Computed values

Measurements on unstrained WSe2 (P63/mmc) find a smallest direct gap of 1.62 eV (300 K, piezoreflectance). Calculations on 3R-WSe₂ (under biaxial strain of -0.5% in the (0001) plane) with rev-vdW-DF2 yield a calculated direct gap Eg,dir of 1.671 eV.
Calculations on SrAl2P2 (P63/mmc) (on the lattice of SrAl2As2) with r2SCAN0 yield a calculated direct gap Eg,dir of 2.400 eV.
With hybrid DFT (HSE06), we obtain for SiSn (P-6m2) a calculated direct gap Eg,dir of 0.689 eV.
With hybrid DFT (HSE06), we obtain for ZrBaAsPO₈ (Cm) (under biaxial strain of -0.8% in the (001) plane) a calculated direct gap Eg,dir of 6.022 eV.
Experimentally, unstrained ZnTe (F-43m) has a band gap of 2.26 eV. With evGW0@r2SCAN, we obtain for ZnTe (F-43m) (+3% shear strain between [110] and [001]) a calculated direct gap Eg,dir of 2.438 eV.
Experiment gives SiO2 (P42/mnm) an optical gap of 8.75 eV (single crystal, 290 K, optical absorption threshold). With DFT (PBEsol), we obtain for SiO2 (Cc) a calculated direct gap Eg,dir of 5.622 eV.
With HSE06+D3(BJ), we obtain for AlTe (R3m) (at 8 gigapascals) a calculated direct gap Eg,dir of 2.786 eV.
With GW (G₀W₀@PBE), we obtain for α-Li₂O (uniaxial [111] strain of +4.5%, laterally clamped) a calculated direct gap Eg,dir of 7.387 eV.
With r2SCAN+SOC, we obtain for AcAgPH (P4/nmm) (shear strain of +2.4% between the [100] and [001] directions) a calculated direct gap Eg,dir of 0.340 eV.
With hybrid DFT (HSE06), we obtain for CdPb₃STe₃ (Amm2) (cell parameters taken from Pb₃ZnSTe₃) a calculated direct gap Eg,dir of 0.955 eV.
Calculations on Mg3BN3 (P63/mmc) (at 8 GPa) with DFT (LDA) yield a calculated direct gap Eg,dir of 1.499 eV.
With hybrid DFT (HSE06), we obtain for ZnBeGe₂As₄ (I-4) a calculated direct gap Eg,dir of 1.578 eV.
Calculations on Al₂InSc₂N₅ (C2/m) ((001) plane strained biaxially by +2%, remaining dimensions unchanged) with hybrid DFT (HSE06) yield a calculated direct gap Eg,dir of 3.209 eV.
With hybrid DFT (HSE06), we obtain for Au2InBS4 (I-4) a calculated direct gap Eg,dir of 1.309 eV.
Calculations on MgZn4S4Se (R3m) with DFT (PBEsol) yield a calculated direct gap Eg,dir of 1.667 eV.
As measured, unstrained SrCl2 (Fm-3m) has a band gap of 7.5 eV. With evGW0@r2SCAN, we obtain for cubic SrCl₂ (uniaxial [110] strain of -2.4%, laterally clamped) a calculated direct gap Eg,dir of 8.603 eV.
Calculations on Zn₂Cd₃Se₂Te₃ (Imm2) ((010) plane strained biaxially by +2%, remaining dimensions unchanged) with hybrid DFT (HSE06) yield a calculated direct gap Eg,dir of 1.323 eV, an energy relative to the unstrained structure of 7.734 meV atom⁻¹ and an average of the two in-plane principal stresses (tension taken as positive) of 1.971 GPa.
With hybrid DFT (HSE06), we obtain for BaB₂PbO₆ (R-3) ((10-10) plane strained biaxially by +3%, remaining dimensions unchanged) a calculated direct gap Eg,dir of 3.671 eV.
Calculations on Bi₂Ba₂O₂S₃ (C2/m) (under biaxial strain of -2.25% in the (100) plane) with hybrid DFT (HSE06) yield a calculated direct gap Eg,dir of 2.447 eV.
With hybrid DFT (HSE06), we obtain for TiSi2C3 (P3m1) (at 10 GPa) a calculated direct gap Eg,dir of 1.804 eV.
With DD-r2SCANH, we obtain for AlRbC₂O₆ (R-3) a calculated direct gap Eg,dir of 9.608 eV.
Calculations on NaCdIrH6 (F-43m) (at 7.5 GPa) with DFT (LDA) yield a calculated direct gap Eg,dir of 3.657 eV.
When unstrained InCuS2 (chalcopyrite, I-42d) is measured, the band gap is 1.53 eV (single crystal, 300 K, spectroscopic ellipsometry). Calculations on chalcopyrite InCuS₂ (I-42d) ((001) plane strained biaxially by +3%, remaining dimensions unchanged) with hybrid DFT (HSE06) yield a calculated direct gap Eg,dir of 1.139 eV, an energy relative to the unstrained structure of 15.99 meV atom⁻¹ and an average of the two in-plane principal stresses (tension taken as positive) of 3.699 GPa.
Calculations on PbSi₅ (C2/m) with B3PW91 yield a calculated direct gap Eg,dir of 1.016 eV.
Calculations on AuKO₂ (Cmcm) (under biaxial strain of +1.5% in the (001) plane) with optPBE-vdW yield a calculated direct gap Eg,dir of 1.757 eV.
With DFT (PBEsol), we obtain for GaBP₂ (R3m) a calculated direct gap Eg,dir of 1.218 eV.
With DD-r2SCANH, we obtain for Zn₈SeTe₇ (P3m1) ((10-10) plane strained biaxially by -3%, remaining dimensions unchanged) a calculated direct gap Eg,dir of 1.913 eV.
With DD-r2SCANH, we obtain for TiZnF₆ (Fm-3m) a calculated direct gap Eg,dir of 9.860 eV.
With vdW-DF3-opt1, we obtain for RbK2P (Fm-3m) a calculated direct gap Eg,dir of 1.145 eV.
With optPBE-vdW, we obtain for SrO₃ (Aea2) (at 15 gigapascals) a calculated direct gap Eg,dir of 2.279 eV.
Calculations on Al₅P₂As₃ (I-4m2) with DFT (PBEsol) yield a calculated direct gap Eg,dir of 1.424 eV.
With DFT (LDA), we obtain for IrNaK₂H₆ (Fm-3m) ((110) plane strained biaxially by +1.6%, remaining dimensions unchanged) a calculated direct gap Eg,dir of 2.334 eV.